First-principles data

GaAl₃O₆ (R3̄), uniaxial strain ∥ [0001]: +3% by PBE0@PBE → theoretical band gap 6.89 eV; vs measured: GaAl3O6 (alloy, R-3c): band gap = 7.88 eV (film, XPS energy-loss onset)
Sc3BiO6 (R3), +1.5% uniaxial strain along [0001], other dimensions held by HSE06 → theoretical band gap 4.26 eV